Simulation summary

wurtzite gallium(III) antimonide | r2SCAN (remark: doubtful: it includes the strain energy of another functional's geometry) | ΔH_f: -0.22 eV per atom; vs measured: GaSb (F-43m): formation enthalpy -41.9 kJ/mol
Cs2BiPO4 (C2) | r2SCAN (remark: doubtful: it includes the strain energy of another functional's geometry) | ΔH_f: -1.63 eV per atom
MnFe2Pt9 (P4/mmm) | LDA | ΔH_f: -0.19 eV per atom
ordered Mg0.5Hg0.5F2 (Cmmm) | PBE | ΔH_f: -2.42 eV per atom